Simulation summary

[HSE06@PBE] zirconium(IV) selenide in Pca21: calculated lowest direct band-gap energy E_dir = 1.756 eV; vs experiment: ZrSe2 (P-3m1): smallest direct gap 1.61 eV
[r2SCAN+D3(BJ)+SOC] ZrTe2 in P-3m1, sheet, 1 layer (remark: doubtful: it includes the strain energy of another functional's geometry): enthalpy of formation = -0.94 eV per atom
[DFT (PBE)] silver manganese phosphate in P-1, silicon dopant on a phosphorus site (site 1 of 2), 1/4 substitution: ΔE_sub = -0.75 eV
[rVV10] bismuth(I) chloride in C2/m, neutral bismuth-site vacancy (5-fold site), Cl-rich limit, 24-atom supercell (remark: doubtful): defect formation energy = -0.08 eV
[DFT (PBE)] ordered Cd0.5Zn0.5Te in R3m, antimony dopant on a cadmium site, 1/7 substitution (remark: doubtful): ΔE_sub = 2.26 eV
[revPBE] (001)-oriented HT-clinoenstatite magnesium metasilicate surface, 9.9 Å thick layer: EA = 3.00 eV
[DFT (PBE)] HfZrTi6Si8 in Cmmm: volume per atom = 15.5 Å³/atom
[DFT (PBEsol)] Zn4S3Te in P3m1, (11-20) surface, 9.8 Å film: E_vac − E_VBM = 5.29 eV
[DFT-LDA] MgAl2 in P-3m1, neutral Mg vacancy, 27-atom cell, Al-rich: defect formation energy = 0.86 eV
[PET-OMat-S (machine-learned potential)] ScRuB in P31m, neutral B vacancy (9-fold site), 27-atom cell, from the pure elements: defect formation energy = 0.83 eV
[MEAM (force field)] (10-10)-oriented MnFe2 surface in P-3m1, 13.6 Å thick layer: E_surf = 2.09 J m⁻²
[DFT (PBEsol)] CoCu4 in C2/m, (100) surface, 7.3 Å film: vacuum work function = 4.77 eV
[DFT-LDA] Fe4AlGeO8 in F-43m: magnetic moment per atom = 1.21 Bohr magnetons per atom
[r2SCAN meta-GGA] ordered Zr0.2Ti0.8N in I4/m, neutral oxygen in an interstitial position, 30 atoms/cell: N(E) within ~0.4 eV of E_F = 0.377 states/eV per atom
[PET-OMat-S (machine-learned potential)] O3-NaCoO2 in R-3m: volume per atom = 9.6 Å³/atom
[PBE+D3(BJ)] 2H-vanadium(IV) sulfide in P63/mmc: magnetic moment per atom = 0.27 Bohr magnetons per atom
[DFT (PBEsol)] tantalum(V) oxide in Pbam, neutral oxygen-site vacancy (site 3 of 3), O-rich limit, 28-atom supercell: defect formation energy = 6.36 eV
[PBE+D3(BJ)] TiSnS3Se in P3m1, neutral tin self-interstitial, 24 atoms/cell (remark: doubtful: the moment doesn't fit the electron count, so bands are partly filled on this k-mesh): calculated gap between the highest occupied and lowest unoccupied levels = 0.000 eV
[DFT (PBE)] (100)-oriented C54 titanium digermanide surface, 6.2 Å thick layer: E_surf = 1.52 J m⁻²
[DFT (PBEsol)] WP2 in C2/m: N(E) within ~0.4 eV of E_F = 0.303 states/eV per atom
[DFT (PBE)] In2SeS, sheet: lattice constant a = 3.988 Å, geometric thickness (center to center of the outermost atoms) = 5.274 Å
[revPBE] (11-20)-oriented InGaAlP3 surface in P3m1, 8.0 Å thick layer: EA = 3.94 eV
[RPBE] (010)-oriented zirconium diphosphide surface in Pnma, 5.2 Å thick layer (remark: doubtful: it includes the strain energy of another functional's geometry): E_surf = 1.07 J m⁻²
[DFT (PBEsol)] (100)-oriented HfNiGeSi surface in Pmn21, 7.8 Å thick layer: N(E) within ~0.2 eV of E_F = 0.445 states/eV per atom